Calculated properties

At the r²SCAN+U+rVV10 shifted to the HSE06 gap level, monoclinic MnMgTlCl₅ (C2/c, monoclinic) shows a refractive index at 589 nm (at 33° from a) of 1.81, a refractive index at 589 nm (along b) of 1.85 and a refractive index at 589 nm (at 53° from c) of 1.86.
At the DFT-r2SCAN level, tetragonal IrNiYGe₂ (I4̄m2, tetragonal) shows a states at Fermi level with spin-orbit coupling of 0.38 per eV per atom.
Measurements on NiAu2(NH3)2(CN)4 (C2/c) find a volume of 14.01 Å³/atom (90 K, diffraction). According to r²SCAN+rVV10, monoclinic NiAu₂(NH₃)₂(CN)₄ (C2/c, monoclinic) has a volume of 13.3 Å³/atom.
According to DFT-r2SCAN, monoclinic Sn₃RhSr₃ (C2/m, monoclinic) has an electrons per atom (filled shells, Rh 4d) of 8.6, a band centre from the Fermi level (filled shells, Rh 4d) of -2.02 eV, an electrons per atom (filled shells, Sn 5s) of 1.6, a band centre from the Fermi level (filled shells, Sn 5s) of -7.26 eV, an electrons per atom (filled shells, Sn 5p) of 3.4 and a band centre from the Fermi level (filled shells, Sn 5p) of -1.98 eV.
According to DFT-r2SCAN, monoclinic EuSiP₂O₈ (C2/m, monoclinic) has a site moments (Eu) of 6.83 μB.
According to DFT-r2SCAN, CuRh2Se4 (Fd-3m) has a mean Bader charge (Cu) of 0.46 e, a mean Bader charge (Rh) of 0.35 e and a mean Bader charge (Se) of -0.29 e.
At the DFT-r2SCAN level, orthorhombic Zn₈Au₂Zr (Immm, orthorhombic) shows an electrons per atom (filled shells, Zr 4d) of 4.0, a band centre from the Fermi level (filled shells, Zr 4d) of -2.19 eV, an electrons per atom (filled shells, Au 5d) of 9.7, a band centre from the Fermi level (filled shells, Au 5d) of -5.17 eV, an electrons per atom (filled shells, Zn 3d) of 10 and a band centre from the Fermi level (filled shells, Zn 3d) of -7.78 eV.
According to DFT-r2SCAN, tetragonal CuPdMg₄ (I422, tetragonal) has an absorption of a small sphere in water (400 to 700 nm) of 18 μm²/μm³ and an absorption of a small sphere in water (700 to 1350 nm) of 2.9 μm²/μm³.
According to DFT-r2SCAN, rhombohedral TcSr₃LiO₆ (R3̄c, rhombohedral) has an energy of formation of -2.58 eV/atom.
According to DFT-r2SCAN, Cs₂Zn(SO₄)₂·6H₂O Tutton's salt has an energy of formation of -1.39 eV/atom.
According to r²SCAN shifted to the HSE06 gap, monoclinic NpYSr₂O₆ (P2₁/c, monoclinic) has a refractive index at long wavelengths of 1.93, an electronic permittivity of 3.71, a refractive index at 589 nm of 1.96, a birefringence at long wavelengths of 0.021, a birefringence at 589 nm of 0.024 and a Abbe number of 39.
According to DFT-r2SCAN, tetragonal Pd₃RhCa₂As₄ (P4̄m2, tetragonal) has a mean Bader charge (Ca) of 1.46 e, a mean Bader charge (Rh) of -0.36 e, a mean Bader charge (Pd) of -0.45 e and a mean Bader charge (As) of -0.30 e.
According to r²SCAN+rVV10, C20H26CoF8N4O10 (P-1) has an electron density of states mass of 14 m_e, an effective density of conduction states at 300 K of 1.4e+21 per cm³, a distance to the next conduction band of its spin of 0.91 eV, a distance to the conduction bottom of the other spin of 0.92 eV, a hole density of states mass of 12 m_e and an effective density of valence states at 300 K of 1e+21 per cm³.
According to r²SCAN+rVV10 shifted to the HSE06 gap, monoclinic PmCeRb₂S₄ (P2/m, monoclinic) has a refractive index at long wavelengths of 2.00, an electronic permittivity of 4.00, a refractive index at 589 nm of 2.05, a birefringence at long wavelengths of 0.088, a birefringence at 589 nm of 0.103 and a Abbe number of 24.
At the r²SCAN+rVV10 level, tetragonal Mg₄CsSbP₂ (P4/mmm, tetragonal) shows an electron density of states mass of 0.36 m_e, an effective density of conduction states at 300 K of 5.4e+18 per cm³, a distance to the next conduction band of 0.96 eV, a hole mass of 2.1 m_e, a hole density of states mass of 4.8 m_e and an effective density of valence states at 300 K of 2.7e+20 per cm³.
According to r²SCAN+rVV10 shifted to the HSE06 gap, monoclinic C₁₂H₁₄CaN₈ (P2₁/c, monoclinic) has a refractive index at long wavelengths of 1.69, an electronic permittivity of 2.87, a refractive index at 589 nm of 1.72, a birefringence at long wavelengths of 0.066, a birefringence at 589 nm of 0.072 and a Abbe number of 35.
At the DFT-r2SCAN level, hexagonal Hf₃O (P6₃22, hexagonal) shows a plasma frequency of 2.80 eV, a rms Fermi velocity of 2.95 ×10⁵ m/s, a resistivity times mean free path of 20.3 ×10⁻¹⁶ Ω m², a lowest plasma frequency of 2.01 eV, a highest plasma frequency of 3.93 eV and a resistivity times mean free path along best axis of 10.3 ×10⁻¹⁶ Ω m².
At the DFT-r2SCAN level, ScZr2C2 (Immm) shows an interband ε2 (3 eV) of 10 and an interband ε2 (5 eV) of 9.8.
At the DFT-r2SCAN level, Pt9Zn2Sb (P4/mmm) shows an electrons per atom (filled shells, Pt 5d) of 9.0, a band centre from the Fermi level (filled shells, Pt 5d) of -3.36 eV, an electrons per atom (filled shells, Zn 3d) of 10, a band centre from the Fermi level (filled shells, Zn 3d) of -7.05 eV, an electrons per atom (filled shells, Sb 5s) of 1.7 and a band centre from the Fermi level (filled shells, Sb 5s) of -9.91 eV.
According to DFT-r2SCAN, tetragonal CuPd₅As (P4/mmm, tetragonal) has an electrons per atom (filled shells, Pd 4d) of 9.3, a band centre from the Fermi level (filled shells, Pd 4d) of -2.71 eV, an electrons per atom (filled shells, Cu 3d) of 9.8, a band centre from the Fermi level (filled shells, Cu 3d) of -1.91 eV, an electrons per atom (filled shells, As 4s) of 1.6 and a band centre from the Fermi level (filled shells, As 4s) of -12.23 eV.
At the DFT-r2SCAN level, YMn6As4 (P-6m2) shows a mean Bader charge (Y) of 1.71 e, a mean Bader charge (Mn) of 0.65 e and a mean Bader charge (As) of -1.40 e.
According to r²SCAN+rVV10, triclinic C₁₂H₂₁NO (P1̄, triclinic) has a computed least direct gap of 5.57 eV.
According to DFT-r2SCAN, tetragonal Ga₄AuAg₃Ba₂ (P4̄m2, tetragonal) has a reflectance (450 nm) of 61 %, a reflectance (550 nm) of 65 %, a reflectance (633 nm) of 71 % and a reflectance (650 nm) of 71 %.
At the DFT-r2SCAN level, the 151Eu Mössbauer spectrum of monoclinic InPd₂Eu₂ (C2/c, monoclinic) shows an isomer shift against EuF3 (Eu) of -6.5 mm/s, a quadrupole coupling (Eu) of 11.08 mm/s, a field gradient Vzz (Eu) of 8.82 ×10²¹ V/m² and a field gradient's asymmetry (Eu) of 0.94.
At the DFT-r2SCAN level, cubic Ga₅Sc₃O₁₂ (Ia3̄d, cubic) shows an electrons per atom (filled shells, O 2p) of 5.0 and a band centre from the valence band top (filled shells, O 2p) of -2.08 eV.
At the r²SCAN+U level, Ca2Mn9O13 (P-1) shows a shear modulus of 54.0 GPa, a Young's modulus of 142 GPa, a Poisson ratio of 0.32, a density of 4.84 g/cm³, a hydrostatic bulk modulus of 125 GPa and a universal anisotropy index of 0.46.
At the DFT-r2SCAN level, rhombohedral Ga₂KRbH₈ (R3̄, rhombohedral) shows an electron mass (in the ab plane) of 0.72 m_e and an electron mass (along c) of 0.67 m_e.
At the DFT-r2SCAN level, tetragonal Pt₅YSi (P4/mmm, tetragonal) shows a shear modulus of 76.5 GPa, a Young's modulus of 204 GPa, a Poisson ratio of 0.33, a density of 15.7 g/cm³, a hydrostatic bulk modulus of 203 GPa and a universal anisotropy index of 0.57.
According to DFT-r2SCAN, tetragonal W₄TaSi₁₀ (I4/mmm, tetragonal) has a permittivity at 633 nm (ε1) of 23 and a permittivity at 633 nm (ε2) of 8.4.
According to DFT-r2SCAN, cubic Cr₄MnCdSe₈ (F4̄3m, cubic) has a volume of 22.1 Å³/atom.
At the r²SCAN+rVV10 shifted to the HSE06 gap level, Rb5NaO2Se (P4/mmm) shows a refractive index at 589 nm (across c) of 1.94 and a refractive index at 589 nm (along c) of 2.08.
At the DFT-r2SCAN level, tetragonal Zn₂Mg₉Ba (I4₁/amd, tetragonal) shows a plasma frequency of 3.02 eV, a rms Fermi velocity of 4.76 ×10⁵ m/s, a resistivity times mean free path of 28.8 ×10⁻¹⁶ Ω m², a lowest plasma frequency of 2.69 eV, a highest plasma frequency of 3.17 eV and a resistivity times mean free path along best axis of 26.5 ×10⁻¹⁶ Ω m².